Computed values

| formula | symmetry | case | experiment | functional | remark | cell volume per atom [A^3/atom] |
|---|---|---|---|---|---|---|
| CuPt-ordered GaP0.5As0.5 | - | under an applied pressure of 1.5 GPa | - | GFN1-xTB (tight binding) | - | 22.6 |
| NiGe3S2Te2 | R-3m, no. 166 | - | - | MACE-MPA-0 (machine-learned potential) | - | 21.5 |
| PtCa2O4 | Cmmm, no. 65 | - | - | BEEF-vdW | - | 15.0 |
| Ag2MgZrSeS3 | Pm | - | - | GGA-PBEsol | - | 21.0 |
| CuIn3Sb3 | Fmm2 | - | - | PET-OMat-S (machine-learned potential) | doubtful: it relaxed to a cell whose proportions differ from the given one's by over 8% | 25.2 |
| silane | I-43m, no. 217 | -0.8% isotropic strain within the (111) plane | - | r²SCAN+rVV10 | - | 12.6 |
| NbIr2Ge2 | I4/mmm, no. 139 | - | - | GGA-PBEsol | - | 15.9 |
| Au2Nb | P6/mmm, no. 191 | -1.5% isotropic strain within the (11-20) plane | unstrained Au2Nb (P6/mmm): volume = 16.89 Å³/atom (diffraction) | GGA-PBEsol | - | 16.5 |
| lanthanum bismuthide | P4/mmm, no. 123 | - | - | GGA-PBEsol | - | 30.9 |
| CuMgPI | Pmm2, no. 25 | - | - | DFT-LDA | - | 24.8 |
| Al2Ti5C3 | R-3m, no. 166 | -2% isotropic strain within the (11-20) plane | - | r²SCAN | - | 12.7 |
| ordered Hf0.5Ti0.5Cr2 | Pmma, no. 51 | -3% [100] uniaxial strain | - | r²SCAN+rVV10 | - | 13.7 |
| C6H4ClNO | P21, no. 4 | +1% isotropic strain within the (100) plane | - | r²SCAN+D4 | - | 11.8 |
| Au3Cr | I4/mmm, no. 139 | - | - | r²SCAN | - | 17.1 |
| NaRbFrSb | P-3m1, no. 164 | - | - | HSE | - | 45.8 |
| Mo4W2NbTa2 | C2/m, no. 12 | - | - | r²SCAN | - | 16.4 |